Calculated properties

compound & space group & method & volume [Å³ per atom] & experiment \\
\hline
orthorhombic Sn$_{2}$Th & Cmcm, No. 63 & r²SCAN+rVV10 & 28.2 & volume = 27.79 Å³/atom (diffraction) \\
rhombohedral CaB$_{2}$S$_{4}$ & R$\bar{3}$, No. 148 & HSE06 hybrid DFT & 21.2 & - \\
BaAg4Te3 & R-3m & r²SCAN+rVV10 & 28.4 & - \\
tetragonal BaMgGeBi & I4/mmm, No. 139 & r²SCAN+rVV10 & 31.2 & - \\
cubic ordered Ag$_{3}$Cd$_{0.5}$Zn$_{0.5}$ & Fm$\bar{3}$m, No. 225 & DFT (PBEsol) & 16.7 & - \\
AgRhS2 & C2/m & r2SCAN meta-GGA & 18.6 & - \\
rhombohedral MgRbI$_{3}$ & R$\bar{3}$, No. 148 & r²SCAN+rVV10 & 41.6 & - \\
tetragonal MgCa$_{2}$N$_{2}$ & I4/mmm, No. 139 & r2SCAN meta-GGA & 16.9 & - \\
Sc3TaC2 & R-3m & r2SCAN meta-GGA & 16.2 & - \\
orthorhombic I & Cmcm, No. 63 & r²SCAN+rVV10 & 41.4 & I (Cmce): volume = 42.63 Å³/atom (diffraction) \\
monoclinic CsNH$_{2}$ & P2$_{1}$/m, No. 11 & r²SCAN+D3 & 17.3 & - \\
hexagonal ScI$_{3}$ & P6$_{3}$/mmc, No. 194 & r²SCAN+rVV10 & 44.7 & - \\